First-principles data

optB88-vdW run on rock-salt GaTe (Fm-3m) (remark: without LO-TO splitting) finished: ω_max(Γ) = 72 cm-1; vs experimental value: GaTe (monoclinic layered, C2/m): highest zone-centre phonon = 280 cm⁻¹ (300 K, Raman spectroscopy)
HISS run on C2 Co1 N2 S2 (C2/m) finished: magnetic moment per atom = 0.43 μB/atom
GGA-PBEsol run on ordered ZnS0.25Se0.5Te0.25 (I-42m) finished: K0 = 64 GPa
r²SCAN run on In3GaP3Sb (R3m) finished: density = 4.929 g/cm³, average nearest-neighbor distance ⟨dNN⟩ = 2.518 Å, lattice parameter along the a axis = 4.218 Å, unit-cell parameter c = 41.25 Å, P-site bond length averaged over the 4 nearest neighbours = 2.554 Å
r²SCAN run on Cd1 Mg1 O3 Zn1 (Cm) finished: calculated lowest direct bandgap = 1.323 eV
HSE06+D3(BJ) run on BiN2F5 (Immm), +2.4% shear strain between [010] and [100] finished: softest optical mode frequency at q = 0 (negative if unstable) = 38.05 cm-1
PET-OMat-S (machine-learned potential) run on C1 Co1 V2 (R3m), constrained to the V2IrC lattice (remark: without LO-TO splitting) finished: ω_max(Γ) = 684 cm-1
HSE run on CdHgZn2Te4 (P-42m) finished: calculated energy gap = 1.27 eV
rVV10 run on Sb3 Sc1 Se4 Te2 (Cm) finished: softest optical mode frequency at q = 0 (negative if unstable) = 42.62 cm-1
r²SCAN run on ordered Ge0.375Si0.625 (R3m), ε_[0001] = +1.6%, uniaxial (remark: without LO-TO splitting) finished: ω_max(Γ) = 492 cm-1
DFT-LDA run on Co5 Ir1 Nb2 (Amm2) finished: calculated energy gap = 0.00 eV
HSE run on K2NiF4-type Ca2SiO4, under +4.5% shear between [001] and [100] finished: calculated lowest direct bandgap = 6.945 eV, strain energy Es = 7.444 meV per atom, shear component of the stress tensor = 5.002 GPa
PET-OMat-S (machine-learned potential) run on Co1 Fe2 Ni1 P4 Pd4 (I-42m) finished: V/N = 12.8 A^3/atom
GGA-PBEsol run on Cr1 Na2 Se4 Ti1 (P2/m) finished: softest optical mode frequency at q = 0 (negative if unstable) = 70.44 cm-1
MACE-MPA-0 (machine-learned potential) run on Sc1 Si4 Zr1 (F-43m) (remark: without LO-TO splitting) finished: ω_max(Γ) = 258 cm-1
HSE run on ZnP2 (I4122) finished: calculated energy gap = 1.66 eV; vs experimental value: ZnP2 (β): band gap = 1.6 eV (single crystal, direct, forbidden transition, E perpendicular to c, optical absorption)
HSE06+BSE run on C2BrNO (P-1) finished: binding energy of the first direct exciton = 3.789 eV, first bright exciton energy EX = 2.433 eV
r²SCAN run on PbBeZn2S4 (P3m1) (remark: without LO-TO splitting) finished: ω_max(Γ) = 519 cm-1
GGA-PBEsol run on La3 S2 Te1 (P-3m1) finished: softest optical mode frequency at q = 0 (negative if unstable) = 86.00 cm-1, phonon contribution to the basal-plane electrical resistivity at 300 K = 29.07 μΩ-cm, phonon contribution to the c-axis resistivity at 300 K = 30.81 μΩ-cm, dimensionless electron–phonon coupling λel-ph = 0.329, electronic mean free path at T = 300 K = 6.765 nm
GGA-PBEsol run on ordered W0.5Mo0.5O3 (R3m), ε_[0001] = +2%, uniaxial finished: V/N = 14.1 A^3/atom
GGA-PBEsol run on Cl1 Li4 N1 (R-3m), -0.5% isotropic strain within the (0001) plane finished: strain energy Es = 0.233 meV per atom, average in-plane stress (tensile positive) = -0.587 GPa
r²SCAN run on TiAg (Pmma), +2.4% biaxial strain in the (010) plane, other dimensions held finished: electronic DOS in a window of about ±0.2 eV centered on the Fermi energy = 0.744 states/eV per atom, mean magnitude of the group velocity on the Fermi surface = 3.925 10⁵ m/s, spin polarisation near the Fermi level = -0.40 %, largest atomic spin magnetic moment = 1.234 μB, average in-plane stress (tensile positive) = 5.403 GPa
r²SCAN run on TaNiRhZn (I-4m2), on the lattice of TaIrRhZn finished: average nearest-neighbor distance ⟨dNN⟩ = 2.692 Å, Ni-site bond length averaged over the 12 nearest neighbours = 2.761 Å
rVV10 run on Al2Se5 (C2/m) finished: me* = 0.23 mₑ
Stillinger-Weber (force field) run on ordered Cd0.8Zn0.2S0.2Te0.8 (Cm) finished: isotropic shear modulus μ (Hill approximation) = 22.15 GPa, modulus of elasticity (Hill average) = 57.60 GPa, ν_VRH = 0.300, polycrystalline longitudinal elastic wave velocity vl = 3.689 km s⁻¹, polycrystalline shear wave velocity = 1.970 km s⁻¹, elastic Debye temperature θD = 209.1 K
PET-MAD-S 1.6 (machine-learned potential) run on Ca1 Ge1 La2 N1 (P4/mmm), constrained to the CaLa2SnN lattice (remark: without LO-TO splitting) finished: ω_max(Γ) = 288 cm-1
GGA-PBEsol run on Ag2 Fr1 Rb1 Se1 Te1 (C2/m) finished: formation enthalpy = -0.61 eV/atom
HSE run on Zn3In3As2PTe3 (Cm) finished: V/N = 28.3 A^3/atom
PET-OMat-S (machine-learned potential) run on Ge1 Ni1 Zn1 (Imma) finished: formation enthalpy = -0.11 eV/atom
DFT-LDA run on Hf1 Nb2 O4 (I41/amd) finished: calculated energy gap = 0.00 eV
HSE run on Pt1 Ru2 (P-62m), constrained to the Ru2Ni lattice finished: electronic DOS in a window of about ±0.2 eV centered on the Fermi energy = 0.815 states/eV per atom
PET-MAD-S 1.6+D3(BJ) (machine-learned potential) run on CsRb2LaI6 (R3) finished: isotropic shear modulus μ (Hill approximation) = 2.19 GPa, modulus of elasticity (Hill average) = 6.12 GPa, elastic stiffness coefficient c11 = 13.86 GPa, elastic stiffness coefficient c12 = 10.42 GPa, elastic stiffness coefficient c13 = 7.36 GPa, elastic stiffness coefficient c33 = 11.66 GPa